When Mn$_2$GeSe$_4$ [I$\bar{4}$2m] is calculated with PBEsol, the transverse speed of sound in a polycrystal is 1.672 km/s and the elastic Debye temperature is 192.9 K.
We ran LDA on Pd$_{10}$ZnHg [C2/m] and found that its density of states within about 0.4 eV of the Fermi level is 1.192 states/eV per atom.
We ran HSE06 on TiZn$_2$Sb [P4/mmm] and found that its density of states within about 0.2 eV of the Fermi level is 0.473 states/eV per atom.
When chalcopyrite AgAlSe$_2$ [I$\bar{4}$2d] is calculated with rMS-RPBEl, the computed band gap is 1.52 eV. In experiments on AgAlSe2 (I-42d), the band gap is 2.55 eV.
When Ba$_2$SnS$_3$ [C2/c] is calculated with HSE06, the hole mass (harmonic mean over directions) is 0.812 m_e.
We ran LDA on Pt$_5$Ge [P$\bar{1}$] and found that its density of states within about 0.4 eV of the Fermi level is 0.861 states/eV per atom.
We ran r2SCAN on Li$_2$CdI$_4$ [C2/m] and found that its lowest optical phonon at the zone centre (negative if imaginary) is 34.25 cm⁻¹.
We ran PBEsol on Ba$_2$LuO$_3$F [P4/nmm] and found that its volume is 17.6 Å³ per atom.